Computed values

monoclinic TiHf₂Si₂ (C2/m, No. 12) | GGA-PBEsol | V/N 17.0 Å^3/atom
orthorhombic ZnPb₂S₂Se (Cmc2₁, No. 36), biaxially strained by -1% in the (001) plane | r²SCAN | effective mass of electrons 0.39 m0
orthorhombic Mg₃CdTe₄ (Pmm2, No. 25) | HSE06 | calculated band gap 2.71 eV [experimental value: Mg3CdTe4 (alloy, F-43m): band gap 2.8 eV (film)]
trigonal Cd₂Mg₂SSe₃ (P3m1, No. 156) | MS1 | directionally averaged hole effective mass (harmonic mean) 0.467 m0
tetragonal Ba₂OTe (P4/nmm, No. 129) | GGA-PBEsol | incompressibility 39 GPa
C16H4Cl4N4 (P-1), at 1 GPa | HSE06+D3 | a 5.700 Å | lattice constant b 6.131 Å | unit cell dimension c 10.20 Å | mass per unit volume 1.918 g/cc | mean nearest-neighbour (NN) spacing 1.313 Å | shortest Cl–neighbor distance in the first coordination shell 1.702 Å
Sn3GeTe4 (R3m) | LDA (remark: doubtful: it includes the strain energy of another functional's geometry) | E_form -0.21 eV per atom
orthorhombic C₄H₁₂Si (Pnma, No. 62), under an applied pressure of 6 GPa | HSE06+D3 | longest C–neighbour distance in the first coordination sphere 1.086 Å | volumetric change -26.52 %